Computed values

| Formula | Symmetry | System | Method | Remark | Result | experiment |
|---|---|---|---|---|---|---|
| 4H-SiC (10-10) | P6_3mc | H-passivated thin film, t = 8.0 Å | DFT-r2SCAN | - | surface energy γ relative to the bulk crystal and gas-phase H2 -0.011 J/m² | - |
| ordered Bi2Se1.5S1.5 | P2/m | - | PBE+D3(BJ) | - | mean interatomic distance between selenium and its 3 nearest neighbouring atoms 2.909 angstrom; mean interatomic distance between sulfur and its 3 nearest neighbouring atoms 2.823 angstrom | - |
| C1 Ge2 Si3 | Cm | neutral silicon monovacancy (site 3 of 6), 36 atoms per supercell, pure elements as reference | PET-OMat-S (machine-learned potential) | - | E_f 1.27 eV | - |
| Na2MgC2O6 | R-3 | - | DFT-PBE | - | average high-frequency dielectric constant 2.475; directionally averaged long-wavelength refractive index 1.573; optical birefringence (extraordinary minus ordinary) -0.166 | refractive index = 1.45 (at 589 nm, along c) |
| Ga1 N3 Sc2 | P3m1 | neutral scandium monovacancy (site 3 of 4), 36 atoms per supercell, pure elements as reference | MACE-MPA-0 (machine-learned potential) | - | E_f 7.50 eV | - |
| Cd1 Na1 Sb1 | Pnma | neutral antisite cadmium on the sodium sublattice, 24 atoms per supercell | optB88-vdW | - | calculated energy separation between the highest filled and lowest empty states 0.000 eV | - |
| ordered Hf0.5Ti0.5Si0.5Ge0.5O4 | I-4m2 | - | SevenNet-l3i5 (machine-learned potential) | - | ΔEf -2.68 eV atom⁻¹ | - |
| monoclinic CuF2 (001) | - | thickness t = 7.0 Å | DFT-PBE | - | surface energy 0.51 J/m² | - |
| As2 Ge1 Mg1 | Pna2_1 | - | PBE+D3(BJ) | - | calculated lowest direct bandgap 0.771 eV | - |
| C1 Mo1 N2 Ti2 | P-6m2 | oxygen on the nitrogen site, site fraction 1/8 | DFT-PBE | - | DOS near EF (about ±0.4 eV) 0.585 states/eV per atom | - |
| Hf2 N8 Si3 Zr1 | P1 | - | DFT-PBEsol | - | hole eff. mass (directional harmonic avg.) 1.530 m₀; mixing energy relative to Zr3Si3N8 and Hf3Si3N8 in the R3 structure 0.368 meV/atom | - |
| rhombohedral CrBr3 | - | neutral bromine self-interstitial, 32 atoms per supercell | r2SCAN+rVV10 | - | maximum atomic displacement in the host lattice 1.576 angstrom | - |
| A-La2O3 (0001) | - | thickness t = 18.6 Å | vdW-DF2 | - | surface energy 0.83 J/m² | - |
| YNi2B2C | I4/mmm | (100) surface, 7.1 Å film | PBE+rVV10L | - | work function Φ 4.17 eV | - |
| MgZnO2 | R-3m | (11-20) surface, 4.5 Å film | r2SCAN+D3(BJ)-ATM | - | surface energy 2.41 J/m² | - |
| Ni1 Rh2 S4 | Fd-3m | - | DFT-PBE | - | calculated bandgap energy 0.00 eV | - |
| O4 Si1 Ti1 (100) | Pmn2_1 | thickness t = 8.5 Å | DFT-r2SCAN | doubtful: it includes the strain energy of another functional's geometry | surface energy 1.60 J/m² | - |
| BN | Fmm2 | sheet, 1 layer | DFT (LDA) | - | calculated bandgap energy 4.48 eV | BN (hexagonal, P63/mmc): band gap = 5.9 eV (monolayer, 298 K, approximate value) |
| YAlSi | Cmcm | neutral Al-on-Y antisite, 36-atom cell, from the pure elements | MS2 | doubtful: it includes the strain energy of another functional's geometry | E_f 3.25 eV | - |
| S1 Te1 W1 | R3m | - | PBE+D3(BJ) | - | calculated lowest direct bandgap 1.667 eV | - |
| 6R-CaSi2 | - | - | PET-MAD-S 1.6 (machine-learned potential) | - | mean atomic volume 21.9 Å3/atom | CaSi2 (P-3m1): volume = 22.25 Å³/atom (diffraction) |
| cuprite-type Ag2O (111) | Pn-3m | thickness t = 8.0 Å | DFT (LDA) | - | mean nearest-neighbour (NN) spacing 2.015 angstrom; film thickness (nucleus to nucleus) 6.621 angstrom; minimum interatomic distance 1.988 angstrom | - |
| As1 Cd2 Cl1 (11-20) | P3m1 | thickness t = 8.9 Å | DFT-HSE06 | - | calculated bandgap energy 1.44 eV | - |
| ordered In0.25Ga0.5Al0.25As | Cm | - | DFT-PBE | - | incompressibility 58 GPa | - |
| Al1 Ga2 P3 (010) | Imm2 | thickness t = 11.7 Å | PBE+D3(BJ) | - | calculated bandgap energy 1.18 eV | - |
| Sb2 Se2 Te1 | - | isolated sheet | DFT-HSE06 | - | calculated widest DOS gap near the Fermi level EF 1.194 eV; calculated energy separation between the highest filled and lowest empty states 1.194 eV | - |
| S1 Se1 W1 | Cm | isolated sheet, 3-layer stack | rev-vdW-DF2 | - | calculated bandgap energy 1.16 eV | S1 Se1 W1 (P3m1): optical gap = 1.84 eV (film, 1 layer, photoluminescence band centre) |
| Al1 O3 Y1 (11-20) | R-3c | thickness t = 10.5 Å | DFT-PBEsol | - | E_vac − E_CBM 2.47 eV | - |
| Sc3Ga2N5 | C2/m | (100) surface, 9.0 Å film | DFT-PBEsol | - | E_vac − E_CBM 3.48 eV | - |
| Ir (110) | - | thickness t = 4.1 Å | MEAM (force field) | - | surface energy 3.06 J/m² | - |
| ordered Hf0.5Ti0.5Ge0.5Si1.5 | C2 | - | DFT-r2SCAN | doubtful: it includes the strain energy of another functional's geometry | ΔEf -0.43 eV atom⁻¹ | - |
| C2 Nb1 Si1 | R3m | - | PET-OMAD-S (machine-learned potential) | - | G_VRH 77.64 GPa; VRH Young's modulus 205.8 GPa; second-order elastic constant C11 330.5 GPa; second-order elastic constant C12 103.3 GPa; second-order elastic constant C13 133.6 GPa; second-order elastic constant C33 373.5 GPa | - |